r2SCAN+D3(BJ) run on V2S3Se (P3m1) finished: calculated density = 4.273 g/cm3, average nearest-neighbor distance = 2.373 Å, cell length a = 3.210 Å, unit-cell edge length c = 12.07 Å, mean bond length between the V site and its 6 nearest neighbours = 2.385 Å
r2SCAN run on Sc3Ir2Ag3 (P-62m) finished: stiffness matrix element C33 = 155.6 GPa, stiffness matrix element C44 = 47.01 GPa, νH = 0.324, polycrystalline longitudinal sound velocity = 4.281 km s⁻¹, vt (polycrystal) = 2.186 km s⁻¹, Debye characteristic temperature from elastic data = 276.3 K
RPA@PBEsol run on CrFe3 (Pm-3m) (remark: doubtful: it includes the strain energy of another functional's geometry) finished: ΔHf = 0.1 eV per atom
PBEsol run on MnCo3Pd (Imm2) (remark: doubtful) finished: calculated band gap Eg = 0.0 eV
AM05 run on TlPbI3 (Cmcm) finished: ΔHf = -0.9 eV per atom
LDA+SOC run on TaNb2MoS8 (Pmm2), at 1.5 gigapascals finished: density of states within about 0.4 eV of the Fermi energy = 0.580 states/eV per atom
PET-OMat-S (machine-learned potential) run on PdCu2Si (P4/mmm) finished: ΔHf = -0.2 eV per atom
HSE06 run on SrVAsO6 (P312), on the lattice of BaVAsO6 finished: average nearest-neighbor distance = 1.935 Å, mean bond length between the Sr site and its 6 nearest neighbours = 2.661 Å
MVS run on OsO4 (I-42m), at 1 gigapascals (remark: doubtful) finished: hole eff. mass (directional harmonic avg.) = 4.857 m₀
PBEsol run on vacancy-ordered double perovskite Cs2TeBr6, -0.75% [001] uniaxial strain finished: average volume per atom = 36 Å³ per atom [experiment: unstrained Cs2TeBr6 (Fm-3m): volume 35.71 Å³/atom (diffraction)]
PBEsol+D3(BJ) run on C4H4FN3O (P2_1/c), at 4 gigapascals finished: calculated band gap Eg = 3.0 eV
BEEF-vdW run on Pt3Cu7 (Cm) finished: density of states within about 0.2 eV of the Fermi energy = 0.410 states/eV per atom